Q: What does GFN1-xTB (tight binding) give for Mo2 S3 Se5 W2 (space group Pm) (-1.2% biaxial strain in the (001) plane)?
A: The volume is 18.1 Å³/atom.

Task: estimate the DFT-PBEsol result for zinc-blende ZnO.
Answer: volume 11.8 Å³/atom
When ZnO (P63mc) is measured, the volume is 11.90 Å³/atom (293 K, diffraction).